DFT results

InFeO3 (P63/mmc), +3.6% shear strain between [0001] and [11-20] | DFT (LDA) | net magnetic moment: 0.50 μB/atom
AlB2P2As (Imm2, No. 44), under uniaxial strain of -1% in the [010] direction | DFT-PBEsol | lattice constant a: 3.414 Å | lattice constant b: 3.403 Å | lattice constant c: 15.29 Å | density: 3.467 g/cm³ | mean distance to the nearest neighbour: 2.076 Å | shortest distance from P to its first shell of neighbours: 2.019 Å
B2 cobalt aluminide, under uniaxial strain of +2.25% in the [001] direction | MEAM (force field) (remark: without LO-TO splitting) | highest zone-center phonon frequency: 303 cm-1
MgSnO2 (Pmm2, No. 25) | DFT-PBEsol (remark: doubtful: it includes the strain energy of another functional's geometry) | energy relative to the Imma order: 12.98 meV/atom
NbCoNiAl (P4mm) | DFT-PBE | density of states within about 0.2 eV of the Fermi level: 0.672 states/eV per atom | mean Fermi velocity: 3.275 10⁵ m/s | largest spin moment on one atom: 0.092 μB | spin polarisation near the Fermi level: 4.75 %
NbTiCo4 (F-43m, No. 216) | SevenNet-0 (machine-learned potential) | formation energy: -0.26 eV/atom
H2NiO2 (P-3m1), started as P-3m1 | rev-vdW-DF2 | elastic constant C44: 35.90 GPa | largest spin moment on one atom: 1.587 μB | Poisson's ratio (Hill average): 0.239; vs experiment: ordered moment 2 μB (beta, brucite type, powder, for Ni, neutron diffraction)
MoO3 (molybdenum trioxide), ultrathin sheet | PBE0@PBE | calculated band gap: 3.92 eV